LDA predicts that tetragonal Ti-Cr-Pt compound TiCr2Pt9 [P4/mmm, no. 123] has a density of states within about 0.4 eV of the Fermi energy of 0.903 states/eV per atom, a DOS spin polarization near E_F of 51.50 % and a largest on-site spin moment of 2.770 μ_B.

HSE06 gives Sr10N4SeS3 [P1] (-3% biaxial strain in the (010) plane, other dimensions held) an average electron effective mass of 0.32 m0.

rVV10 gives triclinic C26H26Cl2N2S3 [P-1, no. 2] (remark: doubtful: the cell may not be fully relaxed) a lowest optical phonon frequency at Γ (imaginary shown as negative) of 13.46 cm^-1.

OFR2 predicts that tetragonal Co8MoNbRu4W2 [I4mm, no. 107] (remark: doubtful: it includes the strain energy of another functional's geometry) has an enthalpy of formation of 0.0 eV per atom.

PET-OMat-S (machine-learned potential) gives tetragonal Ba-Mg-Ga-Sn compound Ba2Mg4GaSn3 [P-4m2, no. 115] a lowest optical phonon frequency at Γ (imaginary shown as negative) of -32.15 cm^-1.

HSE06 gives monoclinic As2Ga5P2Sb [C2, no. 5] a calculated smallest direct gap of 1.685 eV.

PBEsol predicts that 2H β-CCuNS has a cell length a of 3.762 angstrom, a cell parameter along the c axis of 10.86 angstrom, a ρ of 3.033 g cm⁻³, a mean nearest-neighbour (NN) spacing of 1.468 angstrom, a minimum first-shell coordination distance d_min of N of 1.175 angstrom and a d_max from N to its first coordination shell of 1.175 angstrom. Experimentally, it has a = 3.85, c = 10.938 Å. Experimentally, CCuNS (phase not stated) has a density of 2.846 g/cm³.

optPBE-vdW predicts that rhombohedral Rh4Ga3Ge (rhodium gallium germanide) [R3, no. 146] (cell parameters taken from Co4Ga3Ge) has a density of states within about 0.2 eV of the Fermi energy of 0.456 states/eV per atom.

PBEsol predicts that rhombohedral KIrS2 (potassium iridium sulfide) [R-3m, no. 166] has an enthalpy of formation of -0.8 eV per atom.

PBEsol predicts that orthorhombic UCdO4 (uranium cadmium oxide) [Cmmm, no. 65] has a static k value of 15.

r2SCAN gives orthorhombic GeOSr3 [Pnma, no. 62] ((001) plane strained biaxially by +1.5%) a directionally averaged hole effective mass (harmonic mean) of 0.230 m0, an elastic strain energy of 3.159 meV/atom and a mean in-plane stress (negative in compression) of 1.358 GPa.

r2SCAN predicts that tetragonal F2MnSn2Te2 [P-4m2, no. 115] has a magnetization M of 0.0 μ_B/atom.

mBEEF predicts that tetragonal CuFSrTe [P4/nmm, no. 129] has an enthalpy of formation of -2.1 eV per atom.

r2SCAN gives K4WO5 [I4] an atomic volume of 18 Å3/atom.

PET-OMat-S (machine-learned potential) predicts that orthorhombic Fe-Ir compound Fe3Ir13 [Amm2, no. 38] (remark: without LO-TO splitting) has a highest phonon wavenumber at q = 0 (without LO–TO splitting) of 210 cm^-1.

r2SCAN+D3(BJ) predicts that TlInCl6 [C2] (-3.6% biaxial strain in the (001) plane) has a calculated bandgap of 2.9 eV.

HSE06 predicts that trigonal Pb2CdBeSe4 (lead cadmium beryllium selenide) [P3m1, no. 156] has a cell length a of 4.133 angstrom, a cell parameter along the c axis of 16.16 angstrom, a ρ of 5.916 g cm⁻³ and a mean nearest-neighbour (NN) spacing of 2.608 angstrom.

PBEsol gives cubic FeTi2S4 (iron titanium sulfide) [Fd-3m, no. 227] (under 6 GPa pressure) an atomic volume of 16 Å3/atom.

r2SCAN+D3(BJ) predicts that monoclinic C24H28N2O4 [C2/c, no. 15] (under 2 GPa pressure) has a cell length a of 24.39 angstrom, a b of 5.212 angstrom, a cell parameter along the c axis of 17.80 angstrom, a ρ of 1.462 g cm⁻³, a mean nearest-neighbour (NN) spacing of 1.145 angstrom and a minimum first-shell coordination distance d_min of H of 1.025 angstrom. Experiment gives C24H28N2O4 (C2/c) a = 25.558, b = 5.754, c = 18.256 Å (single crystal, 173 K, single-crystal X-ray diffraction, on the paper's own axes).

PBEsol gives thortveitite-type Ge2O7Sc2 (under 12 GPa pressure) (remark: doubtful: two programs disagree under PBEsol) an index of refraction n for 193 nm light of 2.613. In the lab, Ge2O7Sc2 (C2/m) at ambient pressure shows a refractive index of 1.847.

MACE-MPA-0 (machine-learned potential) predicts that NbZr2N [Immm] has a lowest optical phonon frequency at Γ (imaginary shown as negative) of 124.8 cm^-1.

HSE06 predicts that KRb5Ag2Br4 [C2/m] (-1.5% uniaxial strain along [100]) has an average electron effective mass of 0.62 m0.

r2SCAN+rVV10 predicts that trigonal NbMoTe4 (niobium molybdenum telluride) [P-3m1, no. 164] ((0001) plane strained biaxially by +2%) has a strain component in the direction normal to (0001) of -1.458 %.

HSE06 gives In2ZrI6 [R-3] a calculated bandgap of 2.0 eV.